{"compound": "B1 magnesium sulfide", "method": "GGA-PBEsol", "remark": "without LO-TO splitting", "top optical phonon [cm⁻¹]": 243, "experiment": "highest zone-centre phonon 240 cm⁻¹ (infrared spectroscopy)"}
{"compound": "Pd3Ge", "space_group": "Pm-3m", "method": "PBEsol+DMFT", "largest lasting moment of a d shell in the paramagnet [μB]": 0.015, "largest instantaneous moment of a d shell [μB]": 0.717, "mass enhancement of the quasiparticles": 1.063}
{"compound": "Sc2CdSi2", "space_group": "P4/mbm", "method": "r²SCAN", "resistivity from phonons at 300 K (in the basal plane) [μΩ cm]": 28.11, "resistivity from phonons at 300 K (along c) [μΩ cm]": 27.54, "electron-phonon coupling constant λ": 0.227, "electrons' mean free path at 300 K [nm]": 9.882}
{"compound": "Y2CoPtB", "space_group": "P4/mmm", "system": "-1.5% biaxial strain in the (110) plane", "method": "HSE", "density of states within about 0.2 eV of the Fermi level [states/eV per atom]": 0.404, "energy relative to the unstrained cell [meV/atom]": 5.981, "mean in-plane stress, positive in tension [GPa]": -3.482}